LiBeP (P4/nmm): calculated and measured properties

### Volume
| source | value | notes |
|---|---|---|
| PET-OMAD-S (machine-learned potential) | 12.76 Å³/atom | calculated |
| PBEsol | 12.75 Å³/atom | calculated |
| the RPA on the volume (on PBEsol's orbitals) | 12.9 Å³/atom | calculated |
| SevenNet-l3i5+D3(BJ) (machine-learned potential) | 12.4 Å³/atom | calculated |
| r2SCAN | 13.03 Å³/atom | calculated |
| BLYP | 13.48 Å³/atom | calculated |
| HSE06 | 12.89 Å³/atom | calculated |
| PET-OMat-S (machine-learned potential) | 13 Å³/atom | calculated |
| r2SCAN+rVV10 | 12.94 Å³/atom | calculated |
| WC | 12.93 Å³/atom | calculated |
| LDA | 12.31 Å³/atom | calculated |
| rSCAN | 13.08 Å³/atom | calculated |
| PBE+D3(BJ) | 12.31 Å³/atom | calculated |
| PBE | 12.99 Å³/atom | calculated |
| expt. | 13.15 Å³/atom | diffraction |

### Density
| source | value | notes |
|---|---|---|
| PBE | 2 g/cm³ | calculated |
| HSE06 | 2.02 g/cm³ | calculated |
| r2SCAN | 1.99 g/cm³ | calculated |
| PBEsol | 2.037 g/cm³ | calculated |
| r2SCAN+rVV10 | 2.01 g/cm³ | calculated |
| LAK | 1.98 g/cm³ | calculated |
| expt. | 1.98 g/cm³ | anti-PbFCl type |

### Lattice constant c
| source | value | notes |
|---|---|---|
| PBEsol | 5.958 Å | calculated |
| PBE | 5.994 Å | calculated |
| expt. | 6.032 Å | anti-PbFCl type |

### Lattice constant a
| source | value | notes |
|---|---|---|
| PBEsol | 3.584 Å | calculated |
| PBE | 3.605 Å | calculated |
| expt. | 3.617 Å | anti-PbFCl type |